Simulation summary

## W4Hf3Si5 (#8), +1.5% (001) biaxial strain
GGA-PBE results
d_max from Hf to its first coordination shell: 3.627 Å
out-of-plane strain normal to (001): -1.178 %

## Na4CoPd (Fmmm)
GGA-PBE results
maximum site-projected spin moment: 1.750 μ_B

## MnPtNi2 (#25)
DFT-LDA results
magnetic moment per atom: 1.21 μ_B/atom

## ordered Mg0.5Cd0.5SnO3 (#146), -0.75% (10-10) biaxial strain
HSE06@PBE results
calculated E_gap: 3.37 eV

## Pd2Au3Cu2Si3 (P2/m), -0.8% uniaxial strain along [010]
GGA-PBE results
DOS near EF (about ±0.2 eV): 0.297 states/eV per atom

## TiSnS3Se (#156), +2.4% (0001) biaxial strain
HSE results
remark: doubtful: the step to a band edge, which was taken from another method's bands, may not hold here
calculated direct gap Eg,dir: 1.020 eV

## ZrWTe8 (#89), +2.4% uniaxial strain parallel to [110]
GGA-PBEsol results
DOS near EF (about ±0.2 eV): 0.296 states/eV per atom
ΔE vs. the undeformed cell: 3.425 meV per atom
longitudinal stress in uniaxial tension (+) or compression (−): 1.566 GPa

## K2YTe2F (#65)
GGA-PBEsol results
hole effective mass (harmonic mean over directions): 0.533 m_e

## M-GdNbO4
PBE+U results
maximum site-projected spin moment: 6.840 μ_B

## Ba3Al2HfO8 (#8)
SevenNet-0 (machine-learned potential) results
formation energy per atom: -2.95 eV per atom

## beta-Si3N4
GGA-PBEsol results
remark: without LO-TO splitting
highest phonon wavenumber at q = 0 (without LO–TO splitting): 1043 cm-1
lab value: highest zone-centre phonon = 1045 cm⁻¹ (beta, ceramic, 300 K, micro-Raman)

## Pb3Zr2SnO9 (#6)
rSCAN results
average volume per atom: 14.4 Å^3/atom